At the vdW-DF-cx level, In2CH2 [I-4m2] shows a calculated VBM–CBM gap of 0.68 eV.
At the GW (G₀W₀@PBE) level, MoSSe [P-6m2] (+3% uniaxial strain along [11-20]) shows a calculated VBM–CBM gap of 0.94 eV. As measured, MoSSe (P3m1) has an optical gap of 1.68 eV (film, 1 layer, photoluminescence).
According to LDA+SOC, a two-dimensional structure of CdO has a calculated VBM–CBM gap of 0.00 eV.
According to DFT (PBEsol), Ca3Pb3Nb4S16 [C2/m] has a calculated VBM–CBM gap of 1.34 eV.
At the DFT (PBE) level, TiNbAlC [P-3m1] (+3.6% uniaxial strain along [0001], other dimensions held) shows a calculated VBM–CBM gap of 0.00 eV.
According to hybrid DFT (HSE06), In2AlN3 [P3m1] has a calculated VBM–CBM gap of 1.30 eV.
According to GLLB-SC, Sc2InN3 [Immm] (+2.25% shear strain between [100] and [010]) has a calculated VBM–CBM gap of 2.74 eV.
According to GW (G₀W₀@PBEsol), GeSi5 [Imm2] (+3.6% shear strain between [100] and [001]) has a calculated VBM–CBM gap of 0.81 eV.